PBEsol run on Cs₂SrMgBi₂ (space group #115), neutral Biᵢ center, 24-atom cell, from the pure elements finished: formation enthalpy = 0.77 eV
r2SCAN run on Ca₂AuAg (space group #225), Pd_{Au} center, 1 in 8 finished: substitution energy = 0.35 eV
r2SCAN run on V₃Mo (space group #71) finished: formation energy from the elements = -0.08 eV per atom
HSE06 run on MgV₂O₄ (space group #141), Al_{V} center, 1 in 8 finished: net spin magnetic moment per cell = 2 Bohr magnetons, maximum spin magnetic moment on a single atom = 1.632 Bohr magnetons
HSEsol run on VO2 (space group P-1) finished: maximum spin magnetic moment on a single atom = 1.542 Bohr magnetons
HSE06 run on TiSi₂NbC₄ (space group #156), neutral Oᵢ center, 32-atom cell, from the pure elements (remark: doubtful: it includes the strain energy of another functional's geometry) finished: formation enthalpy = -1.54 eV
HSE06 run on WRhPt₃Ni(010) surface (space group #63), 14.0 Å film finished: work function = 4.82 eV
BLYP run on Sc₄Ru₃Si(110) surface (space group #123), 11.4 Å film finished: work function = 3.80 eV
PET-OMat-S (machine-learned potential) run on MnAlSi (space group #62) finished: modulus of rigidity (Hill average) = 131.9 GPa, VRH Young's modulus = 319.2 GPa, ν (Hill average) = 0.210, longitudinal sound speed in the polycrystalline material = 8.464 km/s, aggregate shear-wave velocity VS = 5.129 km/s, Debye temperature (elastic) = 734.2 K
r2SCAN run on RhCu₅ (space group #65) finished: density of electronic states g(E) within roughly 0.2 eV on either side of the Fermi level = 0.460 states/eV per atom
HISS run on K2MnHgCl6 (space group P-1), (110) surface, 10.8 Å film (remark: not the ground state) finished: VBM depth below vacuum = 7.75 eV
LDA run on BiS₂ (space group #12), Sb_{Bi} center (site 1 of 2), 1 in 12 finished: computed width of the largest electronic gap close to EF = 0.901 eV, computed energy gap between occupied and unoccupied states = 0.901 eV [observed: BiS2 (monoclinic high-pressure phase, C2/m): band gap = 1.1 eV (powder, UV-Vis-NIR spectroscopy)]
LDA run on CoPS₃ (space group #12), two-dimensional crystal, 2 layers finished: VBM depth below vacuum = 5.13 eV
r2SCAN run on RhCoNi₄Al₆ (space group #25), neutral Co_{Al} center (next to 6 Al, 2 Co, 4 Ni and 2 Rh), 24-atom cell finished: mean outward displacement of first-shell atoms from the defect site = -0.004 Å, maximum host-atom displacement Δr_max = 0.052 Å
PET-OMat-S (machine-learned potential) run on YZrN2 (space group P4/mmm), (110) surface, 7.0 Å film finished: γ_surf = 1.01 J m-2
r2SCAN run on Nb₃Al₅ (space group #123), Pb_{Al} center (next to 6 Al and 6 Nb), 1 in 20 finished: density of electronic states g(E) within roughly 0.4 eV on either side of the Fermi level = 0.433 states/eV per atom
LDA (VWN) run on Sc₄BiTe₃ (space group #65) finished: density of electronic states g(E) within roughly 0.4 eV on either side of the Fermi level = 0.741 states/eV per atom
r2SCAN+D3(BJ) run on HfZrPtS6 (space group P3m1), As substituting for S (site 5 of 6), 1 in 24 finished: computed energy gap between occupied and unoccupied states = 0.140 eV
rVV10 run on WMo₂VTe₈ (space group #1), neutral Te_{Mo} center (site 2 of 2), 24-atom cell, from the pure elements (remark: doubtful: it relaxed to a cell whose proportions differ from the given one's by over 8%) finished: formation enthalpy = 2.37 eV
LDA run on AuIn(101̄0) surface (space group #194), 3.7 Å film (remark: doubtful) finished: density of electronic states g(E) within roughly 0.2 eV on either side of the Fermi level = 0.465 states/eV per atom
vdW-DF2 run on Mo2STe3 (space group P-6m2), neutral Mo-on-Te antisite (site 3 of 3), 36-atom cell, from the pure elements (remark: doubtful: it includes the strain energy of another functional's geometry) finished: formation enthalpy = 2.51 eV
PET-OMat-S (machine-learned potential) run on ordered Mg₀.₈₇₅Hg₀.₁₂₅S₀.₂₅Te₀.₇₅ (space group #6) finished: aggregate shear-wave velocity VS = 1.799 km/s, Debye temperature (elastic) = 190.2 K
r2SCAN+D3(BJ) run on PdNb2S4Se2 (space group C2/m) finished: lattice constant a = 12.12 Å, unit-cell edge length b = 3.304 Å, unit-cell edge length c = 9.955 Å
HISS run on Ta2Mn3Si (space group P63/mmc), (10-10) surface, 8.3 Å film (remark: doubtful: the cells may be in different spin or electronic states, so their differences needn't come from the stated change) finished: degree of spin polarisation around EF = -20.70 %
vdW-DF-C09 run on alpha-PbO2-type GeO2 (space group Pbcn), Pd substituting for Ge, 1 in 8 (remark: doubtful: it includes the strain energy of another functional's geometry) finished: substitution energy = 3.65 eV
r2SCAN+D3(BJ)-ATM run on Cd2HgSSe2 (space group Cmc21), (100) surface, 12.8 Å film finished: computed electronic band gap = 1.39 eV
r2SCAN run on MgSc₃S (space group #221) finished: lattice constant a = 4.871 Å
PBEsol run on Mg₄IrPdIn₂(112̄0) surface (space group #187), 11.5 Å film finished: density of electronic states g(E) within roughly 0.2 eV on either side of the Fermi level = 0.572 states/eV per atom
rVV10 run on ZnAs2F12 (space group P-1) finished: average electron effective mass = 0.75 m0
HSE06 run on Y₄BiTe₃(100) surface (space group #139), 6.1 Å film (remark: doubtful: it includes the strain energy of another functional's geometry) finished: γ_surf = 0.33 J m-2
vdW-DF2 run on ScAlN2 (space group C2/m), Si substituting for Al (site 3 of 3), 1 in 8 (remark: doubtful: it includes the strain energy of another functional's geometry) finished: substitution energy = 2.93 eV
HSE06 run on Fe₂CoPtB₂ (space group #42) finished: magnetic moment = 1.15 Bohr magnetons per atom